First-principles data

We ran PBE on neutral Va_{Al} (site 2 of 2) in PbAl2SnO6 [R3] (cell size N_atoms = 40) and found that its mean outward NN displacement Δr around the defect is 0.232 angstrom and its max. displacement of host atoms is 0.375 angstrom.

When HfZrBr2Cl6 [P1] is calculated with PBE+D3(BJ), the calculated energy gap is 3.21 eV.

We ran PBE on Si substituting for Al (6-fold site) in Pt2Al3 [P-3m1] (1 in 18) and found that its D(E) averaged from about 0.4 eV below to about 0.4 eV above EF is 0.191 states/eV per atom.

We ran r2SCAN on Mg2AlB6 [Cmmm] and found that its D(E) averaged from about 0.4 eV below to about 0.4 eV above EF is 0.142 states/eV per atom.

When Ca6AsNSb2 [Fm-3m] is calculated with PBEsol, the volume is 26.5 Å³ per atom.

We ran r2SCAN on the (11-20) surface of NiAs-type NiTe [P63/mmc] (4.0 Å film) and found that its work function φ is 4.44 eV.

When CuPt-ordered InAlP2 [R3m] is calculated with rSCAN (remark: doubtful: it includes the strain energy of another functional's geometry), the ΔEf is -0.54 eV atom⁻¹.

We ran HSE06@PBE on the Zn2CdS3(1 0 0) surface [Cmc21] (17.8 Å thick film) and found that its calculated direct band gap is 3.108 eV.

We ran MEAM (force field) on L12 PtFe3 [Pm-3m] and found that its volume is 12.6 Å³ per atom. Measurements on it find a volume of 14.49 Å³/atom (diffraction).

When the Heusler MnNi2Sb(1 1 0) surface [Fm-3m] (8.4 Å thick film) is calculated with PBEsol, the specific surface energy is 1.17 J/m^2.

When As_{S} (next to 1 Cd and 3 Mg) in Cd2MgS3 [P3m1] (1-in-12 replacement) is calculated with PBEsol, the total spin moment per cell is 0.998 μ_B and the largest local magnetic moment (spin contribution) is 0.289 μ_B.

When the (11-20) surface of Si2CGe [P3m1] (3.4 Å film) is calculated with PBEsol, the specific surface energy is 0.52 J/m^2.

When the C7Si(11-20) surface [P3m1] (6.6 Å thick film) is calculated with HSE06 (remark: doubtful: the step to a band edge, which was taken from another method's bands, may not hold here), the electron affinity is 5.12 eV.

We ran PBE+D3(BJ) on Cu2WS2Se2 [Fmm2] and found that its ΔEf is -0.35 eV atom⁻¹.

When Hg3ZnTe4 [P-4m2] is calculated with PBEsol, the calculated electronic gap between occupied and empty levels is 0.000 eV.

When ε-Ag3Sn is calculated with PBEsol, the unit-cell parameter a is 4.768 angstrom, the b-axis length is 5.920 angstrom, the length of lattice vector c is 5.146 angstrom, the density is 10.11 g/cm³, the mean nearest-neighbour (NN) spacing is 2.921 angstrom and the minimum interatomic distance is 2.916 angstrom. In the lab, it shows a = 2.99, c = 4.81 Å (on the paper's own axes) and a density of 9.93 g/cm³ (Cu3Ti type (oP8)).

We ran PBEsol on the Ga3PAs2(0 1 0) surface [Imm2] (5.9 Å thick film) and found that its VBM depth below vacuum is 5.18 eV.

We ran PBE on the TiMo(0 0 1) surface [P21/m] (15.2 Å thick film) and found that its mean nearest-neighbour (NN) spacing is 2.589 angstrom, its distance between the top and bottom atomic planes of the slab is 13.57 angstrom and its minimum interatomic distance is 2.456 angstrom.

When Hg3Mg3Se5S [P31m] is calculated with MACE-MPA-0 (machine-learned potential), the volume is 28.4 Å³ per atom.

When the NbTiO4(1 0 0) surface [Cmmm] (13.4 Å thick film) is calculated with PBEsol, the work function φ is 4.76 eV.

When Pt_{Ni} in RuNi [R-3m] (-0.8% (0001) biaxial strain ({111} of the parent cubic lattice), 25% Pt-doped) is calculated with PBEsol, the D(E) averaged from about 0.4 eV below to about 0.4 eV above EF is 1.341 states/eV per atom.

We ran PBEsol on AgCuAl2 [P-6m2] and found that its bulk modulus B0 is 115 GPa.

When the MoPtNi(1 0 0) surface [Imm2] (6.7 Å thick film) is calculated with r2SCAN (remark: doubtful: it includes the strain energy of another functional's geometry), the specific surface energy is 2.71 J/m^2.

When Ti_{Nb} in NbP [I41md] (1-in-18 replacement) is calculated with revTPSS, the calculated electronic gap between occupied and empty levels is 0.000 eV.

When TaNbP2O10 [P4mm] is calculated with LAK, the ΔEf is -2.87 eV atom⁻¹.

When the MnNi4(1 1 0) surface [I4/mmm] (6.9 Å thick film) is calculated with vdW-DF (remark: doubtful), the work function φ is 4.51 eV.

We ran revPBE on PtCuAsS2 [Cmc21] and found that its D(E) averaged from about 0.4 eV below to about 0.4 eV above EF is 0.198 states/eV per atom.

We ran HSE06 on the (110) surface of zinc-blende GaAs [F-43m] (10.1 Å film) and found that its electron affinity is 3.96 eV. In experiments on the (110) surface of GaAs (F-43m), the electron affinity is 4.05 eV (single crystal, (110) face, cleaved surface).

When As_{Se} (site 3 of 3) in Cd4SSe3 [Pm] (x_As = 16.7%) is calculated with LDA, the calculated largest eigenvalue gap in the neighborhood of the Fermi level is 0.242 eV and the calculated electronic gap between occupied and empty levels is 0.000 eV.

We ran PBEsol on Ni2GeSi [Pmc21] and found that its volume is 12.5 Å³ per atom.

We ran PBE+D4 on HgCd2S2Se [P3m1] and found that its volume is 26.9 Å³ per atom.

When NaCu4O4 [P-3m1] is calculated with PBE, the volume is 13.1 Å³ per atom.